Calculated properties

## epsilon-OTi, under biaxial strain of -2.4% in the (10-10) plane, other dimensions fixed
MGGAC results
DOS within ~0.2 eV of E<sub>F</sub>: 0.082 states/eV per atom

## barium lead strontium oxide (Ba<sub>2</sub>PbSrO<sub>4</sub>) (No. 65)
DFT (r2SCAN) results
remark: doubtful: the cell and its end members may not have kept one structure
E<sub>mix</sub> (ref. Ba<sub>3</sub>SrO<sub>4</sub> and Pb<sub>3</sub>SrO<sub>4</sub>, both Cmmm): -2.001 meV atom⁻¹

## Br<sub>2</sub>Cs<sub>2</sub>I<sub>4</sub>S (No. 139)
r2SCAN+D3(BJ)-ATM results
remark: doubtful
average electronic part of the relative permittivity: 5.535
directionally averaged long-wavelength refractive index: 2.353

## cesium strontium cadmium chloride (Cs<sub>2</sub>SrCdCl<sub>6</sub>) (No. 225), +1.6% (110) biaxial strain
PBEsol+D3 results
strain energy E<sub>s</sub>: 2.603 meV atom⁻¹
⟨σ<sub>∥</sub>⟩ (tension positive): 0.821 GPa

## zinc-blende GaAs (F-43m)
GFN1-xTB (tight binding) results
remark: without LO-TO splitting
ω<sub>max</sub>(Γ): 213 cm^-1
experiment: highest zone-centre phonon 268.2 cm⁻¹ (far-infrared ellipsometry)

## AlAgRuMo5 (Pmm2, orthorhombic)
BEEF-vdW results
atomic volume: 15.6 Å³ per atom

## rubidium sodium hydride (RbNa<sub>2</sub>H<sub>3</sub>) (No. 71), uniaxial strain ε = +1.5% along [001]
mBEEF results
strain energy E<sub>s</sub>: 0.235 meV atom⁻¹
uniaxial stress (tension positive): 0.117 GPa

## NbTe (P-6m2)
hybrid DFT (HSE06) results
lowest zone-center optical phonon frequency (negative if imaginary): 237.9 cm^-1

## intermetallic CoAl<sub>4</sub> (No. 166)
PET-OMat-S (machine-learned potential) results
elastic tensor component C<sub>44</sub>: 34.01 GPa
Poisson's ratio (Voigt–Reuss–Hill average): 0.335
v<sub>L</sub> (polycrystal): 6.295 km/s
transverse acoustic velocity v<sub>T</sub> in polycrystalline form: 3.133 km/s
θ<sub>D</sub>^el: 426.8 K

## TiSiN2O (Cc)
DFT (PBEsol) results
directionally averaged long-wavelength refractive index: 2.197

## ordered Zn<sub>0.5</sub>Cd<sub>0.25</sub>Hg<sub>0.25</sub>S<sub>0.75</sub>Se<sub>0.25</sub> (No. 6), under biaxial strain of +2.4% in the (001) plane, other dimensions fixed
DFT (r2SCAN) results
strain energy E<sub>s</sub>: 11.63 meV atom⁻¹
⟨σ<sub>∥</sub>⟩ (tension positive): 3.175 GPa

## Pt2AuZn3 (P4/mmm), at 4.5 GPa
hybrid DFT (HSE06) results
remark: without LO-TO splitting
ω<sub>max</sub>(Γ): 221 cm^-1